DFT results

formula, space group, case, lab value, method, remark, result
tantalum hafnium selenide TaHfSe4, P-6m2, -, -, PBE+D3(BJ), -, "near-Fermi-level density of states (DOS, window half-width ≈ 0.2 eV) 0.524 states/eV per atom; shear modulus (VRH average) 31.85 GPa; polycrystalline Young's modulus (Hill) 77.62 GPa; elastic stiffness constant C11 143.9 GPa; elastic stiffness constant C12 48.61 GPa; elastic stiffness constant C13 8.36 GPa"
Ba-Au compound BaAu2, P6/mmm, -, -, r²SCAN, doubtful, "near-Fermi-level density of states (DOS, window half-width ≈ 0.2 eV) 0.283 states/eV per atom"
strontium hafnium titanium oxide Sr2HfTiO6, P4/m, (001)-plane biaxial strain: +1.5%, -, MACE-MPA-0 (machine-learned potential), -, volume per atom 13.4 Å^3/atom
Ti2CN, R-3m, -, -, LDA, -, "near-Fermi-level density of states (DOS, window half-width ≈ 0.2 eV) 0.327 states/eV per atom; mean Fermi velocity ⟨v_F⟩ 6.070 10⁵ m/s"
CDP, P21, (001)-plane biaxial strain: -1.6%, unstrained CsH2PO4 (P21): volume 14.64 Å³/atom (diffraction), PBEsol, -, volume per atom 14.2 Å^3/atom
tungsten diselenide, -, freestanding sheet, -, r²SCAN, -, electron affinity 3.69 eV
MnAl, Pm-3m, -, -, PBEsol, -, volume per atom 12.4 Å^3/atom
Hg3S2Se, P3m1, -, -, PBE, -, lowest optical phonon frequency at Γ (imaginary shown as negative) 20.52 cm-1
Co-Bi compound CoBi, P63/mmc, -, -, PBEsol, -, "near-Fermi-level density of states (DOS, window half-width ≈ 0.2 eV) 0.815 states/eV per atom; mean Fermi velocity ⟨v_F⟩ 4.385 10⁵ m/s"
Sb2SSe2, P3m1, 3 GPa, -, r²SCAN+rVV10, -, volume per atom 25.0 Å^3/atom
zirconium molybdenum nitride ZrMoN2, P-3m1, -, -, SevenNet-0 (machine-learned potential), -, formation energy -0.89 eV/atom
La-Ni-In compound LaNi2In4, Pnma, -, -, PBE, -, volume per atom 21.1 Å^3/atom